DFT results

| Compound | Symmetry | Case | experimental value | Functional | Theoretical electronic band gap [eV] |
|---|---|---|---|---|---|
| ordered MoS1.5Se0.5 | No. 11 | two-dimensional crystal, 2 layers | MoS1.5Se0.5 (alloy, P63/mmc): optical gap = 1.79 eV (1 layer, photoluminescence) | r2SCAN+rVV10 | 1.37 |
| ordered Ge0.5Si0.5P | No. 8 | - | - | DFT (LDA) | 0.00 |
| hcp cadmium | - | (0001) face, 13.2 Å film | bulk Cd (P63/mmc): band gap = 0 eV (a metal, no gap) | PBEsol+D3(BJ) | 0.00 |
| SrSiN2 | No. 14 | (010) face, 10.9 Å film | bulk SrSiN2 (P21/c): optical gap = 4.2 eV (roughly, at an unstated temperature) | DFT (PBE) | 2.08 |
| SnPbBr4 | No. 12 | - | - | WC | 2.09 |
| B-phase vanadium dioxide | - | (001) face, 18.5 Å film | VO2 (C2/m): band gap = 0.6 eV (give or take 0.1, in a phase that strain holds, at an unstated temperature, by infrared spectroscopy and ellipsometry, on a twinned crystal) | DFT (PBE) | 0.00 |
| ordered In0.5Ga0.5AlO3 | No. 155 | - | - | HSE06@PBE | 4.33 |
| In3PAs2 | P3m1 | (11-20) surface, 8.5 Å film | bulk In3PAs2 (alloy, F-43m): band gap = 0.7 eV (0 K, transmission edge and photoluminescence) | hybrid DFT (HSE06) | 1.68 |
| ordered YSc0.5In0.5N2 | No. 119 | (100) face, 7.2 Å film | - | PBE0+D3(BJ) | 2.65 |
| ordered Cd0.5Zn0.5S | - | (11-20) thin film, about 8 Å thick (on the ordered crystal's own axes) | - | DFT (PBEsol) | 2.16 |
| ordered GaSb0.75P0.25 | No. 215 | - | - | SCAN | 0.00 |
| Bi3SbTe6 | No. 8 | - | - | HSE06@PBE | 0.43 |
| AlSb | F-43m | - | band gap = 1.58 eV (sphalerite, 300 K, indirect) | hybrid DFT (HSE06) | 1.88 |
| NbSiAs | No. 129 | - | band gap = 0 eV (PbFCl type, a metal, no gap) | PBE+SOC | 0.00 |
| Co2PtPdO4 | No. 10 | - | - | DFT (PBE) | 0.00 |
| SrCa2La | P4/mmm | - | - | DFT (PBE) | 0.00 |